First-principles data

- tetragonal RhSn₂ (#140): HSE06+D3 formation energy -0.66 eV/atom
- catangasite (Ca₃Ga₃O₁₄Si₂Ta): DFT-r2SCAN formation energy -2.90 eV/atom
- Heusler Pd₂SnTi: RPBE formation energy -0.57 eV/atom
- CsCl-type ClH₄N (#215): MS2 formation energy -0.62 eV/atom [experiment: ClH4N (solid, Pm-3m): formation enthalpy -314.4 kJ/mol (298 K)]
- CuSCN (Pbca): revPBE+D3 formation energy 0.27 eV/atom
- monoclinic FePS₃ (#12): vdW-DF2 formation energy -0.28 eV/atom
- FeSi-type OsSi (P213): PBE+D3 formation energy -0.43 eV/atom [experiment: formation enthalpy -65.2 kJ/mol (298 K)]
- K2Si4O9 (P63/m): DFT-PBEsol formation energy -2.71 eV/atom [experiment: K2Si4O9 (phase not stated): formation enthalpy -4315.8 kJ/mol (298 K)]
- tetragonal InPS₄ (#82): DFT (LDA) formation energy -0.39 eV/atom
- K2Mg(CO3)2 (R-3m): HSEsol formation energy -2.03 eV/atom
- Sc2Al (P63/mmc): vdW-DF2 formation energy -0.36 eV/atom
- monoclinic Ni₃Sn₄ (#12): PBE+D3 formation energy -0.27 eV/atom [experiment: formation enthalpy -177.3 kJ/mol]
- tetragonal Cr₅Si₃ (#140): LAK formation energy -0.07 eV/atom [experiment: formation enthalpy -211.4 kJ/mol (tetragonal)]
- orthorhombic BiISe (#62): OFR2 formation energy -0.45 eV/atom [experiment: formation enthalpy -102.4 kJ/mol (powder, 298 K, EMF with an ionic-liquid electrolyte)]
- K4Nb2S11 (Pca21): DFT-PBEsol formation energy -0.94 eV/atom
- cubic GaMo₄S₈ (#216): OFR2 formation energy -0.88 eV/atom